Calculated properties

Task: estimate the QSGW result for 3C-aluminum nitride (+1.5% axial strain along [111] at fixed cross-section).
Answer: theoretical smallest direct gap 6.619 eV
In experiments on AlN (F-43m), the smallest direct gap is 5.93 eV (film, spectroscopic ellipsometry).

Q: What does DFT-LDA give for B2PAs (P-4m2) (-3.6% uniaxial strain along [100])?
A: The theoretical smallest direct gap is 0.878 eV.

Q: What does GW (G₀W₀@r2SCAN) give for AlSiCN (P3m1)?
A: The theoretical smallest direct gap is 5.859 eV.

Task: estimate the DFT (PBEsol) result for Ra2ScBiO6 (Fm-3m).
Answer: theoretical smallest direct gap 1.692 eV

Task: estimate the HSE06 hybrid DFT result for BaPb2N2 (P-3m1) (using the BaCd2N2 cell parameters).
Answer: theoretical smallest direct gap 0.855 eV

Q: What does r2SCAN0 give for BiTeF (P3m1) (uniaxially strained by +1.6% along [11-20])?
A: The theoretical smallest direct gap is 2.414 eV.

Q: What does B3LYP give for kesterite Ag2ZnSnTe4?
A: The theoretical smallest direct gap is 0.998 eV.

Q: What does HSE06 hybrid DFT give for orthorhombic ZnGeN2 (Pna21) (+2.25% biaxial strain in the (001) plane, other dimensions held)?
A: The theoretical smallest direct gap is 3.017 eV.
Experimentally, unstrained ZnGeN2 (Pna21) has a band gap of 3.2 eV.

Q: What does evGW0@r2SCAN give for Sn2ZrS3Se3 (P3m1) (at a pressure of 2 GPa)?
A: The theoretical smallest direct gap is 1.789 eV.

Q: What does WC give for AlRhF6 (R-3)?
A: The theoretical smallest direct gap is 1.744 eV.

Task: estimate the MS2 result for InAl2NP2 (I-4m2).
Answer: theoretical smallest direct gap 0.604 eV

Task: estimate the HISS result for Ga2AsSb (P3m1) (uniaxially strained by +2.4% along [11-20]).
Answer: theoretical smallest direct gap 0.371 eV, strain energy per atom 5.460 meV per atom and longitudinal stress in uniaxial tension (+) or compression (−) 2.775 GPa
In the lab, unstrained GaAs0.5Sb0.5 (alloy, F-43m) shows a band gap of 0.81 eV.